Computed values

compound	symmetry	system	theory	result	experiment
cubic lead titanate	-	Pmmm initial structure	PBE+rVV10L	energy relative to the P4mm phase 22.89 meV atom⁻¹	-
InGaSb₂	P3m1	(101̄0)-plane biaxial strain: -3.6%, cell clamped out of plane	DFT (PBEsol)	total energy per atom referenced to zero strain 31.75 meV atom⁻¹; average in-plane stress (tensile positive) -4.734 GPa	-
HfNbCN	P6̄m2	-	DFT (PBEsol)	volume per atom 13.2 Å3/atom	-
Nb4S5Se3	P3m1	+1% biaxial strain in the (0001) plane	r2SCAN+D3(BJ)	out-of-plane strain normal to (0001) -0.348 %	-
cubic potassium antimonide	-	at p = 3 GPa	PBE+D3	volume per atom 32.3 Å3/atom	K3Sb (Fm-3m) at ambient pressure: volume 38.29 Å³/atom (diffraction)
Ag₃AuCu₂Sn₂	Pm	(010)-plane biaxial strain: +3%, cell clamped out of plane	PET-MAD-S 1.6 (machine-learned potential)	total energy per atom referenced to zero strain 16.04 meV atom⁻¹; average in-plane stress (tensile positive) 4.483 GPa	-
FeGa₂Te₄	P4̄2m	-	DFT (PBE)	largest on-site spin moment 3.094 μ_B	-
Pt (platinum)	Fm3̄m	-	GFN1-xTB (tight binding)	volume per atom 17.3 Å3/atom	volume 15.09 Å³/atom (diffraction)
Hf₂ZrSe₄Te₂	C2/m	biaxially strained by +4.5% in the (100) plane	rVV10	theoretical energy band gap 0.16 eV	-
Cu2CN2	I4/mmm	-2.25% biaxial strain in the (100) plane	r2SCAN meta-GGA	volume per atom 12.0 Å3/atom	-
TaMoS₄	-	ultrathin sheet, +1.6% in-plane biaxial strain	r2SCAN meta-GGA	work function φ 6.11 eV	-
Al2LuScO6	P-6m2	-	DFT (PBEsol)	heat of formation -2.87 eV per atom	-